Computed values

At the SevenNet-0 (machine-learned potential) level, Nb8NiRu3 (C2/m) (remark: doubtful: it relaxed to a cell whose proportions differ from the given one's by over 8%) shows an energy of formation of -0.15 eV per atom. As measured, Au3Li (Pm-3m) has a volume of 15.68 Å³/atom (diffraction). At the mBEEF level, Au3Li (Fmmm) shows a volume of 15.8 Å³ per atom. According to AM05+SOC, LaPt4Zn (P-6m2) (remark: doubtful: it includes the strain energy of another functional's geometry) has an energy of formation of -0.71 eV per atom. According to PBEsol, Mg2GeSe4 (I-42m) has a lowest optical phonon at the zone centre (negative if imaginary) of 59.93 cm⁻¹, a mean electronic relative permittivity of 5.654, a long-wavelength refractive index (mean over directions) of 2.378 and a birefringence (extraordinary less ordinary index) of 0.022. At the HSE06 level, LuSBr (Pmmn) shows a theoretical smallest direct gap of 3.837 eV. According to rMS-RPBEl, BaPdSbO6 (P312) has an energy of formation of -1.26 eV per atom. According to HSE06, ZnCd2 (Fm-3m) (on the lattice of ZnSn2) (remark: doubtful) has a density of states within about 0.2 eV of the Fermi level of 0.365 states/eV per atom and a mean Fermi velocity of 12.73 10⁵ m/s. At the PBEsol+SOC level, MoMnFeAl (P4mm) shows a density of states within about 0.2 eV of the Fermi level of 0.459 states/eV per atom. At the HSE06 level, HfPt2 (Cmcm) (on the lattice of TaPt2) shows a theoretical band gap of 0.00 eV. At the r2SCAN level, MgTa2C (R-3m) shows an energy of formation of -0.34 eV per atom. According to r2SCAN, Cd2HgZnSe4 (R3m) has a theoretical band gap of 0.51 eV. At the SCAN level, Ti2Si3C5 (P3m1) (in the W2Si3C5 lattice) shows a theoretical smallest direct gap of 0.630 eV.